{"compound": "rock-salt scandium phosphide", "space_group": "Fm-3m", "method": "r2SCAN meta-GGA", "density [g/cm³]": 3.353, "mean distance to the nearest neighbour [Å]": 2.659, "lattice constant a [Å]": 5.318, "mean distance from the Sc site to its 6 nearest neighbours [Å]": 2.659, "measured": "density 3.364 g/cm³ (X-ray), a = 5.312 Å (X-ray diffraction)"}
{"compound": "SrCaPtCu", "space_group": "F-43m", "method": "r2SCAN meta-GGA", "density [g/cm³]": 6.888, "mean distance to the nearest neighbour [Å]": 3.116, "lattice constant a [Å]": 7.195, "mean distance from the Cu site to its 8 nearest neighbours [Å]": 3.116}